First-principles data

When LiCu5P2S8 in Pm, No. 6 is calculated with DD-r²SCANH with spin-orbit coupling, the computed band gap is 2.34 eV. When Ca4HfC9 in Im-3m, No. 229 is calculated with r²SCAN, with faces that a learned potential relaxed and DFT didn't, the formation energy of a 5 nm particle, from slabs that a learned potential relaxed and DFT didn't is -0.119 eV per atom. We ran r²SCAN+rVV10 on SrTi4Zn in P-3m1, No. 164 and found that its mean surface energy of the equilibrium shape is 0.75 J/m², its share of the equilibrium shape on its main form of face is 63 %, its flatness of the equilibrium shape is 3.2, its elongation of the equilibrium shape is 1, its sphericity of the equilibrium shape is 0.73 and its formation energy of a 5 nm particle is 0.153 eV per atom. We ran DFT (r2SCAN) on face-centered cubic Rh and found that its elongation of the equilibrium shape is 1, its flatness of the equilibrium shape is 1, its share of the equilibrium shape on its main form of face is 57 %, its mean surface energy of the equilibrium shape is 2.43 J/m², its formation energy of a 5 nm particle is 0.265 eV per atom and its sphericity of the equilibrium shape is 0.95. We ran revTPSS on Ta3Pt in P4/nmm, No. 129 and found that its formation energy is -0.30 eV/atom. We ran DFT (r2SCAN) on Ga2HfSe2S2 in P-3m1 and found that its bulk modulus is 24 GPa. When In2V3Cl8 in C2/m, No. 12 is calculated with r²SCAN+rVV10, the volume is 24.5 Å³/atom. We ran DFT (r2SCAN) on Nd2MgSiO6 in P2_1/c, No. 14 and found that its density is 6.74 g/cm³ and its energy above competing phases is 43 meV/atom. When LuGe7Te2 in P-3m1, No. 164 is calculated with DFT (r2SCAN), the net magnetic moment is 0.00 μB/atom. When ScSF in P42/mmc is calculated with DFT (r2SCAN), the net magnetic moment is 0.00 μB/atom. When Cs2KYH6 in Fm-3m, No. 225 is calculated with DFT (r2SCAN), the density is 2.97 g/cm³, the energy above competing phases is 49 meV/atom and the cohesive energy is 2.43 eV/atom. When a neutral N vacancy in Zr4ON in I41md is calculated with DFT (r2SCAN), the change of the net moment by a vacancy is 0.00 μB. When IrSi2 in P4/mbm, No. 127 is calculated with DFT (r2SCAN), the formation energy is -0.51 eV/atom. When the (210) surface of Sc4WRu5 in P4/m is calculated with DFT (r2SCAN), the surface energy is 2.36 J/m2. We ran DFT (r2SCAN) on the (102) surface plane of Sr3Pt2Cu in Pnma, No. 62 and found that its work function is 2.67 eV. We ran DFT (r2SCAN) on NaSc4As2Te3 in P6_3/mmc, No. 194 and found that its density is 4.98 g/cm³, its energy above competing phases is 32 meV/atom, its cohesive energy is 4.45 eV/atom and its states at Fermi level is 0.34 per eV per atom. We ran DFT (r2SCAN) on K2BaSiTe4 in P-421c and found that its formation energy is -1.11 eV/atom. We ran DFT (r2SCAN) on the (11-21) surface plane of YOs3Be2Al6 in P6/mmm, No. 191 and found that its surface energy is 1.80 J/m2. We ran DFT (r2SCAN) on RhPO4 in C2/m, No. 12 and found that its formation energy is -1.63 eV/atom. When Pd4Pt11Hg2Bi12Te2 in R-3m, No. 166 is calculated with r²SCAN+rVV10, the density is 13.73 g/cm³, the energy above competing phases is 41 meV/atom, the cohesive energy is 4.19 eV/atom and the states at Fermi level is 0.48 per eV per atom. We ran DFT (r2SCAN) on RbHf5N6 in P6_3/mmc, No. 194 and found that its bulk modulus is 189 GPa. When the (130) surface plane of Mg2ZnO3 in Immm, No. 71 is calculated with DFT (r2SCAN), the ionization energy is 5.03 eV. We ran DFT (r2SCAN) on the (100) surface plane of KSc2NbS4 in P2/c, No. 13 and found that its surface energy is 0.41 J/m2. When Li10BaLa4Al4SiO20 in Cm, No. 8 (site: La1) is calculated with r²SCAN+U ΔSCF, scaled to measurement, the energy of Ce³⁺'s lowest 4f-5d absorption is 3.20 eV and the energy of Ce³⁺'s 5d-4f emission is 2.93 eV. We ran RPBE on the (112) surface plane of Pt4Cu2ZnAl in P4/mmm, No. 123 and found that its adsorption energy of H by RPBE is -0.51 eV, its adsorption energy of OH by RPBE is -0.05 eV and its adsorption energy of H less that of OH by RPBE is -0.46 eV. When PbO2 in Pbca is calculated with hybrid DFT (HSE06), the computed band gap is 0.00 eV. When PbO2 (β, P42/mnm) is measured, the optical gap is 1.7 eV. We ran DFT (r2SCAN) on HfTa2Co2CuInSnGe in P3m1, No. 156 and found that its volume is 17.2 Å³/atom. We ran a search for surface states (r²SCAN) on Cu2CdSnSe2S2 in C2 and found that its computed semilocal surface band gap is 0.18 eV. We ran r²SCAN+rVV10 on NiSi3 in P2_1/m, No. 11 and found that its computed band gap is 0.00 eV. We ran r²SCAN+rVV10 on Ca3Te2Se in P6_3/mmc, No. 194 and found that its shear modulus is 28 GPa and its Young's modulus is 69 GPa. When Li3GaN2 in Ia-3 is calculated with DFT (r2SCAN), the volume is 9.2 Å³/atom. Experiment gives it a volume of 9.20 Å³/atom (diffraction). When ZnNi4O8 in R-3m, No. 166 is calculated with HSE06 (on a learned potential's structures, which DFT didn't relax again where its forces were small, with any size correction from that potential's own relaxations, and in HSE06's lattice), the migration barrier for O by vacancies along the easiest path, by HSE06 is 2.38 eV.